According to HSEsol, the (100) IrSn$_4$ surface (P4/nbm, No. 125) (slab thickness = 9.5 Å) has a calculated bandgap of 0.0 eV. In the lab, bulk IrSn4 (I41/acd) shows a band gap of 0 eV (a metal, no gap). At the r2SCAN+rVV10 level, substitutional Nb on the Zr site (Nb$_\text{Zr}$) in K$_2$Ag$_2$ZrTe$_4$ (C222, No. 21) (1 of 4 replaced) shows a total magnetic moment per cell of 1 Bohr magnetons and a largest single-site spin moment (m$_{max}$) of 0.723 Bohr magnetons. According to HSE06, the (110) MnFe$_4$Ni$_5$ surface (P4/m, No. 83) (slab thickness = 11.7 Å) has a density of electronic states g(E) within roughly 0.2 eV on either side of the Fermi level of 0.311 states/eV per atom, a spin polarization near the Fermi level of -28.55 % and a largest single-site spin moment (m$_{max}$) of 3.939 Bohr magnetons. According to PET-OMat-S (machine-learned potential), Fe$_4$Pt$_4$Pd$_2$Mn$_5$Ni (P2/m, No. 10) (remark: not the ground state) has a formation energy from the elements of -0.1 eV per atom. According to TM, Ba$_4$Sr$_2$N$_3$H$_3$ (C2/m, No. 12) (remark: doubtful) has a conduction-band effective mass of 0.39 mₑ. According to HSE06+D3, B substituting for Ga (site 2 of 2) in gamma-GaSe (R3m) (1 in 14) has a calculated largest gap near E$_F$ of 2.012 eV and a calculated occupied-unoccupied gap of 2.012 eV. Experimentally, undoped GaSe (R3m) has a band gap of 2.1 eV (Photoluminescence). At the r2SCAN level, Ag$_2$GeSTe$_2$ (Cmc2$_1$, No. 36) (remark: doubtful: the gap is so narrow that the bands may be inverted) shows a harmonic average of the effective mass of holes over crystal directions of 0.738 mₑ. According to HISS, substitutional Al on the C site (Al$_\text{C}$) (next to 2 Ge and 2 Sn) in ordered Sn$_{0.5}$Ge$_{2.5}$C (Cm, No. 8) (1 of 8 replaced) has a density of electronic states g(E) within roughly 0.4 eV on either side of the Fermi level of 0.124 states/eV per atom. At the PET-OMat-S (machine-learned potential) level, the (110) surface of Rh3CoGa4 (P4/mmm) (10.5 Å film) shows an E$_{surf}$ of 1.1 J/m2. According to WC, Ge$_6$SSe$_2$Te$_3$ (P1, No. 1) has a calculated largest gap near E$_F$ of 0.352 eV and a calculated occupied-unoccupied gap of 0.352 eV. According to r2SCAN, the (101) Fr$_2$PoCl$_4$Br$_2$ surface (I4/mmm, No. 139) (slab thickness = 12.4 Å) has an ionisation energy of 6.6 eV. According to r2SCAN+D3(BJ), an atomically thin sheet of ordered SnSe$_{1.5}$Te$_{0.5}$ (Pm, No. 6) (2 monolayers) (remark: doubtful) has an electron affinity (EA) of 5.7 eV. According to PBEsol, the (001) scheelite-type SrZnF$_4$ surface (slab thickness = 8.7 Å) has an E$_{surf}$ of 0.5 J/m2. According to r2SCAN+SOC, Au$_4$Pd$_3$ (Immm, No. 71) has a density of electronic states g(E) within roughly 0.4 eV on either side of the Fermi level of 0.627 states/eV per atom. At the r2SCAN level, Zr substituting for In in delafossite CuInO2 (R-3m) (1 in 7) shows a cell length a of 3.333 Å, a lattice constant c of 17.42 Å, a mean dopant–neighbour distance over the 6 closest atoms of 2.128 Å and a relative change in volume per atom of 1.575 %. At the r2SCAN level, the (101) Ba$_4$CaZn surface (P4/mmm, No. 123) (slab thickness = 8.0 Å) shows an average distance from each atom to its closest neighbor of 3.546 Å, a slab thickness between the outermost nuclei of 8.201 Å and a minimum atomic pair distance r$_{min}$ of 2.509 Å.